Simulation summary

Pb5Te2I6 [C2/m]; rev-vdW-DF2; E_form: -0.71 eV/atom
monoclinic SrO4 (strontium superoxide) [P2/m, no. 10]; rev-vdW-DF2; R(589 nm): 0.116 %; RI at 589 nm: 0.939; absorption index k at 589 nm: 0.026; RI at 193 nm: 1.790; absorption index k at 193 nm: 0.436
tetragonal BaTaNO2 [P4/mmm, no. 123]; SevenNet-l3i5 (machine-learned potential); bulk elastic modulus: 178 GPa
orthorhombic Zr3PbC [Cmcm, no. 63]; MACE-MPA-0 (machine-learned potential); volume: 19.3 Å³ per atom
monoclinic Ba2UP2O10 [C2/m, no. 12], +2.25% equibiaxial strain in (100); HSE06; a: 12.45 Å; cell parameter along the b axis: 5.627 Å; unit-cell edge length c: 7.201 Å; ρ: 4.969 g/cc; average nearest-neighbour interatomic distance: 1.726 Å; distance from barium to the closest atom in its first coordination shell: 2.620 Å [measured: Ba2UP2O10 (C2/m): a = 12.602, b = 5.388, c = 6.953 Å (293 K, X-ray diffraction, on the paper's own axes)]
cadmium germanium diphosphide chalcopyrite, +2.4% equibiaxial strain in (110); HSE06; lattice strain Δd/d_0 of the (110) planes: -1.427 %
tetragonal TiNb2Mn3 [P4/mmm, no. 123]; PBEsol (remark: doubtful: the average over energy may be far from the value at the Fermi level itself, and can even change the other way); DOS within ~0.2 eV of E_F: 0.760 states/eV per atom
Ba2Mn2Rh2As3P [C2], at 4.5 GPa; r2SCAN; volume: 19.4 Å³ per atom
orthorhombic Zr2Co2Ni [Immm, no. 71], +1.6% equibiaxial strain in (001); r2SCAN; DOS within ~0.2 eV of E_F: 1.091 states/eV per atom; E_strained − E_unstrained: 4.234 meV/atom; avg. in-plane stress (+ = tension): 2.910 GPa
cubic Ba2PbUO6 [Fm-3m, no. 225]; optB86b-vdW; calculated bandgap: 1.24 eV
PbS [I4/mmm]; r2SCAN; volume: 26.6 Å³ per atom [measured: PbS (Fm-3m): volume = 25.86 Å³/atom (120 K, diffraction)]
cubic EuHg [Pm-3m, no. 221], relaxed from the CsCl structure type; PBEsol; volume: 27.4 Å³ per atom [measured: volume = 29.21 Å³/atom (diffraction)]
monoclinic Ga4N3P [Cm, no. 8]; MACE-MPA-0 (machine-learned potential); E_form: -0.27 eV/atom
tetragonal ZrVCu2Ge4 [P4mm, no. 99]; PBEsol; calculated bandgap: 0.00 eV
tetragonal Ti2Ir2Co2ZnAl [P-4m2, no. 115]; PBEsol; lowest Γ-point phonon frequency excluding acoustic modes (imaginary reported as negative): 104.5 cm^-1
rhombohedral CBrAs [R3m, no. 160], -1.5% equibiaxial strain in (0001); r2SCAN+D3(BJ); direction-averaged hole mass m_h (harmonic mean): 1.014 m_e; E_strained − E_unstrained: 0.724 meV/atom; avg. in-plane stress (+ = tension): -0.272 GPa